Simulation summary

Crystal, Symmetry, Case, Method, Remark, Result, experiment
monoclinic Cd2Hg2SeS2Te, No. 6, -, r²SCAN, -, volume 29 Å³/atom, -
tetragonal Cu3SbTe4, No. 121, -, r²SCAN, -, lattice constant a 6.078 Å; lattice constant c 12.08 Å; density 6.122 g/cm³; mean distance to the nearest neighbour 2.596 Å, -
Cu3InC, Pm-3m, -, PBEsol, -, lowest optical phonon at the zone centre (negative if imaginary) 51.46 cm⁻¹, -
trigonal Hf3S4Te2, No. 156, -, LDA, -, volume 23 Å³/atom, -
LaH2I, P-3m1, -, HSE06+D3, -, lattice constant a 4.087 Å; lattice constant c 11.52 Å; density 5.338 g/cm³; mean distance to the nearest neighbour 2.593 Å; shortest distance from La to its first shell of neighbours 2.367 Å; longest distance from La to its first shell of neighbours 2.563 Å, -
monoclinic Mg2HfO4, No. 12, -1.5% biaxial strain parallel to (100), PBEsol, -, lowest optical phonon at the zone centre (negative if imaginary) 146.6 cm⁻¹; mean electronic relative permittivity 3.449; long-wavelength refractive index (mean over directions) 1.857, -
rhombohedral BaCaIrGa, No. 160, -, r²SCAN, -, lattice constant a 4.321 Å; lattice constant c 24.31 Å; density 5.569 g/cm³; mean distance to the nearest neighbour 2.851 Å, -
tetragonal BaSe2S, No. 113, uniaxial [100] strain of -1%, mBEEF, -, computed band gap 1.6 eV, -
monoclinic SiGeO4, No. 9, -, r²SCAN, -, volume 16 Å³/atom, -
Y2NiMg, P4/mmm, -, LDA, -, lowest optical phonon at the zone centre (negative if imaginary) 89.50 cm⁻¹, -
orthorhombic Mg3Hf2TiIr3Al3, No. 44, +1.5% biaxial strain parallel to (001), PBEsol, doubtful, static dielectric constant 38, -
rhombohedral PbLaZnNbO6, No. 146, -, SevenNet-0 (machine-learned potential), -, volume 14 Å³/atom, -
InAl4SbAs4, Imm2, +0.5% biaxial strain in the (001) plane, r2SCAN+D3(BJ)-ATM, -, computed band gap 1.3 eV, -
tetragonal LaIrGa5, No. 123, -, r²SCAN, -, lowest optical phonon at the zone centre (negative if imaginary) 61.60 cm⁻¹, -
Sr2GaPO6, Fm-3m, -, PBEsol, -, lowest optical phonon at the zone centre (negative if imaginary) 98.63 cm⁻¹; birefringence (extraordinary less ordinary index) 0.000, -
TaVB4, P6/mmm, -, PBEsol, without LO-TO splitting, highest zone-center phonon 865 cm-1, -
monoclinic V2Al3, No. 12, uniaxial [001] strain of -1%, PBEsol, -, "density of states within about 0.2 eV of the Fermi level 0.397 states/eV per atom; energy relative to the unstrained cell 0.813 meV/atom; uniaxial stress, positive in tension -1.739 GPa", -
orthorhombic CsRbNa2ZrTiO6, No. 38, -, HSE06, -, volume 16 Å³/atom, -
orthorhombic TiCu4Al, No. 65, -, HSEsol, without LO-TO splitting, highest zone-center phonon 318 cm-1, -
cubic LaYGaIn, No. 216, -, HSE06, -, bulk modulus 57 GPa, -
orthorhombic V5Pd, No. 65, uniaxial [001] strain of -1.5%, MEAM (force field), doubtful: it relaxed to a cell whose proportions differ from the given one's by over 8%, volume 14 Å³/atom, -
tetragonal NiTa2S6, No. 136, -, r²SCAN, -, volume 19 Å³/atom, -
tetragonal Ge2SiC, No. 115, uniaxial [110] strain of +1.5%, r²SCAN, -, mean transverse strain -0.347 %, -
tetragonal Cd4SSe2Te, No. 115, -, WC, without LO-TO splitting, highest zone-center phonon 256 cm-1, -
tetragonal KNbO3, No. 99, uniaxial [001] strain of -1.5%, PBEsol, -, volume 13 Å³/atom, unstrained KNbO3 (P4mm): volume 12.98 Å³/atom (diffraction)
inverse perovskite Sr3PbO, -, +1% biaxial strain parallel to (110), vdW-DF2, without LO-TO splitting, highest zone-center phonon 224 cm-1, -
trigonal SnSb4Te7, No. 164, -, LDA, doubtful: it includes the strain energy of another functional's geometry, formation energy -0.1 eV/atom, "formation enthalpy -202.4 kJ/mol (powder, 298 K, EMF of concentration cells)"
rhombohedral GaBP2, No. 160, "+1.5% (10-10) biaxial strain, out-of-plane dimension fixed", HSE06, -, computed band gap 1.1 eV, -
Ag2CuAl3, Pm, -, r2SCAN+D3(BJ)-ATM, -, computed band gap 0.0 eV, -
trigonal SrMoF6, No. 149, +0.8% biaxial strain parallel to (11-20), HLE17, -, largest spin moment on one atom 1.787 μB, -
triclinic NaAg2BiBrCl5, No. 1, -, rVV10, doubtful: it includes the strain energy of another functional's geometry, formation energy -1.1 eV/atom, -
rhombohedral CdHg2Zn2Se5, No. 160, -, HSE06, -, computed band gap 0.8 eV, -